Within DFT-PBE, a F_{O} center (next to 3 Ca and 3 Sr) in Sr2CaO3 (P-3m1) (-2.4% biaxial strain in the (0001) plane (cubic {111}), 1 in 12 substituted) is found to have a unit cell dimension a of 3.508 Å, a lattice parameter c of 8.958 Å, an average nearest-neighbor distance at the 6-coordinate dopant site of 2.578 Å and a relative change in volume per atom of 0.164 %.
A V_{F}^× center (site 1 of 3) in RbKMg2F6 (P4/mmm) (30-atom host supercell, chemical potentials taken from the elemental phases) was studied in SevenNet-0 (machine-learned potential), where its defect formation enthalpy ΔHf equals 5.28 eV.
Within DFT-PBE, a neutral V vacancy (11-fold site) in TiV3O8 (Cm) (36-atom cell) (remark: doubtful: the result may have an error that comes from the set-up or the analysis) is found to have a mean outward relaxation of the nearest neighbours around the defect of 0.076 Å.
A nanosheet of PbSnO2 (P2_1/m) (layer count 2) was studied in DFT-PBEsol, where its VBM depth below vacuum equals 4.09 eV.
The (1 0 0) facet of Tl2CdSnTe4 (I-42m) (13.0 Å thick film) was studied in PBE0@PBE, where its VBM depth below vacuum equals 6.05 eV.
Within DFT-PBE, a Si_{Al} center (next to 6 Al, 2 Cu and 3 Ni) in NiCuAl3 (P3m1) (substitution level 1/18) (remark: doubtful) is found to have a D(E) averaged from about 0.4 eV below to about 0.4 eV above EF of 0.218 states/eV per atom.
A neutral Si vacancy in SiO2 (I4/mcm) (24-atom cell, Si-rich) was studied in rev-vdW-DF2, where its defect formation enthalpy ΔHf equals 13.08 eV.
Within optB88-vdW, a V_{Si}^× center (next to 3 Mo, 5 Si and 2 W) in W2MoSi6 (Fmmm) (27-atom host supercell, chemical potentials taken from the elemental phases) (remark: doubtful: it includes the strain energy of another functional's geometry) is found to have a defect formation enthalpy ΔHf of 2.04 eV.
Within DFT-PBEsol, a V_{Se}^× center in Cu3Se2 (Cm) (30-atom host supercell, Cu-rich regime) is found to have a defect formation enthalpy ΔHf of 1.88 eV.
Within DFT-PBE, the (110) surface of TiVMnCo (P4mm) (6.2 Å film) is found to have a mean nearest-neighbor separation of 2.432 Å, a slab thickness d between the centres of the outermost atoms of 4.423 Å and a shortest interatomic contact of 2.363 Å.
A Si_{Co}^× center in CoNi2Si6 (P-3m1) (36-atom supercell) was studied in DFT-PBE, where its D(E) averaged from about 0.4 eV below to about 0.4 eV above EF equals 0.301 states/eV per atom.
Within DFT-PBEsol, the (101) surface of β-Cu2HgI4 (I-42m) (5.6 Å film) is found to have a VBM depth below vacuum of 5.37 eV.
Within DFT-PBEsol, a V_{In}^× center (site 3 of 3) in ScIn3Al2N6 (P3m1) (36-atom supercell) is found to have a mean outward relaxation of the nearest neighbours around the defect of 0.152 Å and a maximum host-atom displacement Δr_max of 0.271 Å.
A sheet of CuI (P3m1) (1 layer) was studied in PBE+D3(BJ), where its VBM depth below vacuum equals 4.73 eV. Experiment gives CuI (F-43m) an ionisation energy of 6 eV (photoemission threshold).
The (001) surface of TaW2Si6 (Fmmm) (20.7 Å film) was studied in DFT (LDA), where its D(E) averaged from about 0.2 eV below to about 0.2 eV above EF equals 0.379 states/eV per atom.
The (11-20) facet of L11 NiCu (8.8 Å thick film) was studied in DFT-PBE, where its vacuum work function equals 4.52 eV.
TiCl4 (P2/c) was studied in hybrid DFT (HSE06), where its theoretical E_gap equals 3.67 eV.
A Te_{Pb}^× center in PbZnSeTe (R3m) (28-atom supercell) was studied in PBE+D3(BJ), where its theoretical widest gap in the density of states around EF equals 0.381 eV and its theoretical highest occupied to lowest unoccupied eigenvalue gap equals 0.381 eV.
Within DFT-PBE, the (010) surface of NiCu5 (C2/m) (7.5 Å film) (remark: doubtful: it includes the strain energy of another functional's geometry) is found to have a surface energy γ of 1.61 J m-2.
The (11-20) facet of A-type Y2O3 (P-3m1) (7.3 Å thick film) was studied in DFT (LDA) (remark: doubtful: it includes the strain energy of another functional's geometry), where its surface energy γ equals 1.73 J m-2. As measured, Y2O3 (cubic, Ia-3) has a mean surface energy of 1.66 J/m² (surface enthalpy).
Within DFT (r2SCAN), Sn substituting for Na in NaH (Fm-3m) (1 in 16) is found to have a unit cell dimension a of 4.857 Å and an average nearest-neighbor distance at the 6-coordinate dopant site of 2.552 Å.
Within DFT-PBEsol, a V_{Pb}^× center (next to 2 S and 4 Se) in Pb3S2Se (I4/mmm) (30-atom host supercell, chemical potentials taken from the elemental phases) is found to have a defect formation enthalpy ΔHf of 2.16 eV.
Within DFT-PBE, an In_{Zn} center (next to 3 S and 1 Te) in Zn2STe (R3m) (substitution level 1/14) (remark: doubtful: it includes the strain energy of another functional's geometry) is found to have a substitution energy of 0.79 eV.
Within DFT-PBEsol, Y2C electride is found to have an atomic volume of 22.3 Å³ per atom. As measured, Y2C (R-3m) has a volume of 22.71 Å³/atom (diffraction).